Within LDA, Ca3In6Bi2Sb in C2/m, No. 12 is found to have a D(E) averaged from about 0.4 eV below to about 0.4 eV above E_F of 0.427 states/eV per atom and a ΔH_mix relative to CaIn2Bi (P4/mmm) and CaIn2Sb (P4/mmm) of 0.507 meV/atom. Within optB88-vdW, CrB4 in Pnnm is found to have a D(E) averaged from about 0.4 eV below to about 0.4 eV above E_F of 0.122 states/eV per atom. AlGa3Te4 in Pm-3m, No. 221 was studied in r²SCAN, where its D(E) averaged from about 0.4 eV below to about 0.4 eV above E_F equals 0.368 states/eV per atom and its highest zone-center phonon frequency of the computed cell equals 137.6 cm-1. Ba3FeBi2O9 in P-3m1, No. 164 ([11-20], [1-100] shear strain component = +6.75%) was studied in MGGAC, where its D(E) averaged from about 0.4 eV below to about 0.4 eV above E_F equals 0.072 states/eV per atom, its near-E_F spin polarization equals -38.93 % and its max. atomic spin moment m_s equals 4.044 μ_B. Within optB86b-vdW, Sc2SiO2 in I4/mmm, No. 139 is found to have a D(E) averaged from about 0.4 eV below to about 0.4 eV above E_F of 0.254 states/eV per atom. Within optB88-vdW, Ba3Ti2S7 in I4/mmm, No. 139 (under 2 GPa) is found to have a D(E) averaged from about 0.4 eV below to about 0.4 eV above E_F of 0.236 states/eV per atom. Experimentally, unstrained Lu2V2O7 (Fd-3m) has an ordered moment of 0.97 μB (powder, for V, 5 K, SQUID saturation moment per V). pyrochlore Lu2V2O7 (uniaxial strain ε = -2.4% along [110]) was studied in r²SCAN, where its D(E) averaged from about 0.4 eV below to about 0.4 eV above E_F equals 0.208 states/eV per atom, its near-E_F spin polarization equals 99.96 %, its max. atomic spin moment m_s equals 0.881 μ_B, its total energy per atom referenced to zero strain equals 5.143 meV/atom and its longitudinal stress in uniaxial tension (+) or compression (−) equals -6.364 GPa. Within HSE06, Au4Sn in I4/m is found to have a D(E) averaged from about 0.4 eV below to about 0.4 eV above E_F of 0.250 states/eV per atom and a highest zone-center phonon frequency of the computed cell of 114.2 cm-1. Rh6AsP3 in Fmm2, No. 42 was studied in vdW-DF-cx, where its D(E) averaged from about 0.4 eV below to about 0.4 eV above E_F equals 0.576 states/eV per atom. Within optPBE-vdW, fluorite-type SnO2 is found to have a D(E) averaged from about 0.4 eV below to about 0.4 eV above E_F of 0.303 states/eV per atom. Mg4Cu4As3P in I4mm, No. 107 was studied in LDA, where its D(E) averaged from about 0.4 eV below to about 0.4 eV above E_F equals 0.083 states/eV per atom. Within LDA, Sn4P7N in R3, No. 146 is found to have a D(E) averaged from about 0.4 eV below to about 0.4 eV above E_F of 0.273 states/eV per atom.